Hf8C3N2 (No. 12), neutral vacancy on the carbon sublattice (V_C) (site 2 of 2), 26-atom supercell, elemental reference states by r2SCAN+SOC (remark: doubtful: it includes the strain energy of another functional's geometry) → formation energy 3.45 eV
CsUCuSe3 (No. 63), neutral antisite copper on the uranium sublattice (Cu_U), 36-atom simulation cell by optPBE-vdW → density of states within about 0.4 eV of the Fermi level 0.609 states/eV per atom, spin polarisation near the Fermi level 87.99 %, net spin moment of the cell 7 μB, largest spin moment on one atom 1.866 μB
Mg2Cd3S3Te2 (Cm), Bi substituting for S (site 2 of 3), 1 in 9 by r2SCAN+rVV10 (remark: doubtful: it includes the strain energy of another functional's geometry) → substitution energy 2.90 eV
scheelite-type BaMoO4 (I41/a), (001) surface, 12.6 Å film by HSE06 → theoretical smallest direct gap 5.613 eV [experiment: bulk BaMoO4 (I41/a): band gap = 4.43 eV (Urbach fit of absorption edge)]
BaSe2Mo2O11 (Cmc21), neutral O vacancy (site 2 of 6), 32-atom cell by r2SCAN → mean outward shift of the defect site's first shell of neighbours 0.162 Å, largest shift of a host atom 0.237 Å
Sc10In3Te3 (P-62m), neutral Sc-on-In antisite, 32-atom cell by HSE06 → density of states within about 0.4 eV of the Fermi level 0.617 states/eV per atom
TiMo (No. 59), (100)-oriented surface, 8.9-Å-thick slab by r2SCAN → work function 4.49 eV
ScIn4N5 (I4/m), (100) surface, 7.3 Å film by HSE06 (remark: doubtful: the cells may differ in a second way, such as a distortion that only some of them made, so their differences needn't come from the stated change) → electron affinity 4.11 eV
Sc6As4SeS (No. 5) by r2SCAN+rVV10 (remark: doubtful: it includes the strain energy of another functional's geometry) → energy of mixing from Sc3As2Se and Sc3As2S in the C2/c structure 0.836 meV/atom
high-pressure clinoenstatite (magnesium metasilicate), magnesium-site gallium (Ga_Mg) (site 1 of 2), substitution level 1/12 by r2SCAN → net spin moment of the cell 1 μB, largest spin moment on one atom 0.268 μB
KAuC2 (No. 123), neutral vacancy on the gold sublattice (V_Au), 32-atom simulation cell by r2SCAN (remark: doubtful: the moment doesn't fit the electron count, so bands are partly filled on this k-mesh) → net spin moment of the cell 0.785 μB, largest spin moment on one atom 0.130 μB
HfRh2Ga (No. 139), neutral vacancy on the hafnium sublattice (V_Hf), 32-atom simulation cell by r2SCAN+SOC → density of states within about 0.4 eV of the Fermi level 0.346 states/eV per atom
Nb2Si3C5 (No. 156), carbon-site nitrogen (N_C) (site 3 of 5), substitution level 1/20 by PBEsol → substitution energy -2.10 eV
Ni7Si (No. 225), silicon-site indium (In_Si), substitution level 1/4 by r2SCAN (remark: doubtful: the average over energy may be far from the value at the Fermi level itself, and can even change the other way) → spin polarisation near the Fermi level -61.43 %
KMnTe2 (No. 119), (100)-oriented surface, 6.4-Å-thick slab by vdW-DF-C09 → density of states within about 0.2 eV of the Fermi level 0.497 states/eV per atom, largest spin moment on one atom 4.439 μB
PtTe (No. 131), (101)-oriented surface, 13.6-Å-thick slab by PBEsol (remark: doubtful) → density of states within about 0.2 eV of the Fermi level 0.112 states/eV per atom
FePd2Ni5 (No. 55) by r2SCAN → density of states within about 0.4 eV of the Fermi level 0.873 states/eV per atom, spin polarisation near the Fermi level -68.40 %, largest spin moment on one atom 3.316 μB
In7GaTe3Se5 (No. 156), neutral vacancy on the selenium sublattice (V_Se) (site 1 of 5), 48-atom supercell, elemental reference states by r2SCAN+D3(BJ) → formation energy 2.86 eV
V3PdCu (I4mm) by PBEsol → volume 12.9 Å³ per atom
Y12In3Al (No. 123) by r2SCAN → density of states within about 0.4 eV of the Fermi level 1.177 states/eV per atom
Rb2PdH6 (Fm-3m), neutral Rb interstitial, 36-atom cell, from the pure elements by HSE06 (remark: doubtful: it includes the strain energy of another functional's geometry) → formation energy 0.98 eV
Ba2ThCu2S5 (C2/m), (010) surface, 4.1 Å film by HSE06 → mean distance to the nearest neighbour 2.431 Å, distance between the film's outermost nuclei 3.518 Å, shortest distance between two atoms 2.219 Å
Y3PtPd2Sn3 (P-62m), (10-10) surface, 12.9 Å film by HSE06 → density of states within about 0.2 eV of the Fermi level 0.451 states/eV per atom
Ca2YAu2AgIn3 (Amm2), (010) surface, 20.3 Å film by AM05 (remark: doubtful) → density of states within about 0.2 eV of the Fermi level 0.565 states/eV per atom
Sr2Bi2O2Te3 (C2/m), neutral Te vacancy (4-fold site), 27-atom cell, from the pure elements by PBEsol → formation energy 1.66 eV
Rb3K3Cd6As5P (No. 157) by r2SCAN → volume 30.6 Å³ per atom
TaVO5 (No. 85), (100)-oriented surface, 10.2-Å-thick slab by PBEsol (remark: doubtful: the cell's symmetry or starting geometry may have kept it from a lower structure) → surface energy 0.82 J/m²
CsO (Cmce), (110) surface, 15.9 Å film by HSE06 → surface energy 0.19 J/m²
SrLaCo (No. 63), (001)-oriented surface, 5.9-Å-thick slab by r2SCAN → mean distance to the nearest neighbour 2.665 Å, distance between the film's outermost nuclei 7.057 Å, shortest distance between two atoms 2.292 Å
Zr3O (No. 182), zirconium-site chromium (Cr_Zr), substitution level 1/18 by PBEsol → density of states within about 0.4 eV of the Fermi level 0.717 states/eV per atom, spin polarisation near the Fermi level 1.60 %, net spin moment of the cell 1.477 μB, largest spin moment on one atom 2.019 μB
LaAuO (No. 129), (101)-oriented surface, 14.1-Å-thick slab by r2SCAN+D3(BJ)-ATM → theoretical band gap 0.84 eV
Sc5S6 (C2/m), (010) surface, 16.3 Å film by HSE06 (remark: doubtful: it includes the strain energy of another functional's geometry) → surface energy 1.50 J/m²